First-principles data

- cesium germanium iodide (CsGeI3) in R3m, r2SCAN+rVV10 optimized structure: CAM-B3LYP calculated VBM–CBM gap 3.4 eV [experimental value: band gap = 1.6 eV]
- spinel cadmium chromium selenide in Fd-3m: LDA formation energy per atom -0.4 eV atom⁻¹
- orthorhombic perovskite lanthanum scandate: r2SCAN a 5.796 angstrom, b-axis lattice constant 8.097 angstrom, c-axis lattice parameter 5.678 angstrom [experimental value: a = 5.791, b = 8.095, c = 5.68 Å (diffraction, on the paper's own axes)]
- Cs2SnP2Se6 in P21/c, on the r2SCAN+rVV10 structure: r²SCAN0 calculated minimum direct band gap 3.60 eV [experimental value: band gap = 2.06 eV (monoclinic)]
- A15 Mo3Al in Pm-3n: PBE+D3 a 4.915 angstrom [experimental value: a = 4.96 Å (cP8)]
- K2CuNbS4 in Fddd, r2SCAN+rVV10 optimized structure: B3LYP calculated minimum direct band gap 3.59 eV
- AlB2-type zirconium diboride in P6/mmm: r²SCAN0 formation energy per atom -1.1 eV atom⁻¹ [experimental value: formation enthalpy = -324 kJ/mol (298 K)]
- lead hafnate (PbHfO3) in Pbam: vdW-DF3-opt2 a 5.852 angstrom, b-axis lattice constant 11.744 angstrom, c-axis lattice parameter 8.194 angstrom [experimental value: a = 5.858, b = 11.722, c = 8.225 Å (diffraction, on the paper's own axes)]
- rubidium metaborate (RbBO2) in R-3c: r²SCAN+rVV10 a 13.150 angstrom, c-axis lattice parameter 7.518 angstrom [experimental value: a = 13.157, c = 7.743 Å (293 K)]
- barium zinc fluoride (BaZnF4) in Cmc2_1: r²SCAN0 a 4.184 angstrom, b-axis lattice constant 14.467 angstrom, c-axis lattice parameter 5.810 angstrom [experimental value: a = 4.194, b = 14.539, c = 5.84 Å (150 K, diffraction, on the paper's own axes)]
- rubidium hexaiodotellurate (Rb2TeI6) in Fm-3m, r2SCAN+rVV10 optimized structure: DD-RSH-CAM with spin-orbit coupling calculated VBM–CBM gap 2.0 eV [experimental value: Rb2TeI6 (P4/mnc): optical gap = 1.43 eV (optical)]
- CsInTe2 in C2/c: HSEsol calculated minimum direct band gap 2.31 eV
- BaAg2SnS4 in I222, structure relaxed at the r²SCAN level: PBE0 calculated minimum direct band gap 2.63 eV
- double perovskite barium magnesium tungstate in Fm-3m: HSE06+D3 (remark: of the electrons alone, at long wavelengths) index of refraction (n) 2.02, double refraction 0.000
- β-Na2S2 in P63/mmc: B3LYP a 4.515 angstrom, c-axis lattice parameter 10.446 angstrom [experimental value: a = 4.494, c = 10.228 Å (X-ray rotation and powder photographs)]
- bcc chromium: r²SCANh aggregate shear modulus 116 GPa, Young's modulus of a randomly oriented polycrystal 256 GPa, isotropic Poisson's ratio 0.105, C11 272 GPa, C12 26.1 GPa, C13 26.1 GPa [experimental value: shear modulus = 115.3 GPa (bcc), Young's modulus = 279.2 GPa (298 K), Poisson's ratio = 0.213 (bcc, polycrystal), C11 = 350 GPa (bcc, single crystal, 298 K), C12 = 66 GPa (single crystal)]